{"compound": "ScCd2SbO6", "space_group": "R3, rhombohedral", "method": "HSE06 hybrid DFT", "ΔHf [eV/atom]": -1.87}
{"compound": "PtLiH", "space_group": "P-6m2, hexagonal", "method": "r2SCAN meta-GGA", "ΔHf [eV/atom]": -0.36}
{"compound": "ScLiSe2", "space_group": "R-3m, rhombohedral", "method": "r2SCAN+rVV10", "ΔHf [eV/atom]": -1.84}
{"compound": "In3HgCu2", "space_group": "Pmma, orthorhombic", "method": "r2SCAN meta-GGA", "ΔHf [eV/atom]": -0.02}
{"compound": "LaGeTaO6", "space_group": "P312", "method": "r2SCAN meta-GGA", "ΔHf [eV/atom]": -2.92}
{"compound": "Tl2FeBrF4", "space_group": "P4/mmm", "method": "r2SCAN meta-GGA", "ΔHf [eV/atom]": -2.06}
{"compound": "T′-phase CuSm2O4", "method": "r2SCAN meta-GGA", "ΔHf [eV/atom]": -2.90}
{"compound": "RbCd(NO2)3", "space_group": "R3", "method": "HSE06 hybrid DFT", "ΔHf [eV/atom]": -0.61}
{"compound": "Sn2Ba3S", "space_group": "Cmmm, orthorhombic", "method": "r2SCAN meta-GGA", "ΔHf [eV/atom]": -1.30}
{"compound": "OsIr7Al8", "space_group": "Pm-3m", "method": "r2SCAN meta-GGA", "ΔHf [eV/atom]": -1.01}
{"compound": "Y4HgTe3", "space_group": "Pm-3m", "method": "r2SCAN+rVV10", "ΔHf [eV/atom]": -1.31}
{"compound": "InCa5Ge2", "space_group": "I4/mcm, tetragonal", "method": "r2SCAN meta-GGA", "ΔHf [eV/atom]": -0.66}
{"compound": "Sn3Rh2", "space_group": "P-3m1, trigonal", "method": "r2SCAN meta-GGA", "ΔHf [eV/atom]": -0.37}
{"compound": "WMgPb2O6", "space_group": "Fm-3m, cubic", "method": "HSE06 hybrid DFT", "ΔHf [eV/atom]": -1.87}
{"compound": "CaY3ScSi3", "space_group": "P-31m", "method": "r2SCAN meta-GGA", "ΔHf [eV/atom]": -0.73}
{"compound": "Pb3Zn17S17", "space_group": "P3m1", "method": "r2SCAN meta-GGA", "ΔHf [eV/atom]": -0.89}
{"compound": "rhombohedral In2ZnS4", "method": "r2SCAN+rVV10", "ΔHf [eV/atom]": -0.76}
{"compound": "MoTa", "space_group": "P4/nmm, tetragonal", "method": "r2SCAN meta-GGA", "ΔHf [eV/atom]": -0.14}
{"compound": "SeBr4", "space_group": "I4/mmm, tetragonal", "observed": "SeBr4 (phase not stated): formation enthalpy -70 kJ/mol (298.15 K)", "method": "r2SCAN+D4", "ΔHf [eV/atom]": 0.04}
{"compound": "In2RhCa", "space_group": "Cmcm, orthorhombic", "method": "r2SCAN meta-GGA", "ΔHf [eV/atom]": -0.63}
{"compound": "AuCl", "space_group": "I41/amd", "observed": "formation enthalpy -35 kJ/mol (298 K, thermochemical tables)", "method": "rev-vdW-DF2", "ΔHf [eV/atom]": -0.27}
{"compound": "YPrCl6", "space_group": "P-6, hexagonal", "method": "r2SCAN meta-GGA", "ΔHf [eV/atom]": -2.64}
{"compound": "HgAsO3", "space_group": "P-31m", "method": "r2SCAN+rVV10", "ΔHf [eV/atom]": -1.09}
{"compound": "PbHfO3", "space_group": "I4cm", "method": "HSE06 hybrid DFT", "ΔHf [eV/atom]": -2.56}